When Mg4ZnO5 (I4/mmm) is calculated with GGA-PBEsol, the formation energy is -2.54 eV per atom.
When In2Al2N3As (Pmm2) is calculated with GGA-PBEsol, the atomic volume is 15.3 Å³/atom.
We ran PET-OMat-S (machine-learned potential) on Cu6InSn (Fm-3m) and found that its G_VRH is 31.44 GPa, its E_VRH is 85.77 GPa, its C11 is 125.7 GPa, its C12 is 94.71 GPa, its C44 is 50.28 GPa and its Poisson's ratio (Voigt–Reuss–Hill average) is 0.364.
When GaAl4N5 (I-4) is calculated with DFT-LDA (remark: doubtful: it includes the strain energy of another functional's geometry), the formation energy is -1.48 eV per atom.
When Hf2Zr2C (P-3m1) is calculated with r2SCAN+D3(BJ), the formation energy is -0.47 eV per atom.
We ran GGA-PBEsol on Al3InSe4 (Pm-3m) (-0.8% uniaxial deformation along [110]) (remark: without LO-TO splitting) and found that its highest Γ-point phonon frequency is 187 1/cm.
Experiment gives HfSiO4 (I41/amd) a formation enthalpy of -2050 kJ/mol (powder, 298 K, drop solution calorimetry). We ran r²SCAN on HfSiO4 (F-43m) and found that its formation energy is -3.31 eV per atom.
When MgSn2ZnSe4 (P-42m) is calculated with GGA-PBEsol (remark: without LO-TO splitting), the highest Γ-point phonon frequency is 246 1/cm.
When CaCu2SiTe4 (I-42m) is calculated with HSE, the min. optical phonon freq. at Γ (imag. as negative) is 29.81 1/cm.
When CuBi2CrO6 (C2/m) is calculated with r²SCAN, the ⟨dNN⟩ (Cr site, 6-fold coordination) is 1.937 Å.
We ran HSE on ZrNb2C (Cmmm) (remark: doubtful: it includes the strain energy of another functional's geometry) and found that its formation energy is -0.50 eV per atom.
We ran r²SCAN on Ba2HfTiRh2As4 (C222) and found that its min. optical phonon freq. at Γ (imag. as negative) is 67.25 1/cm.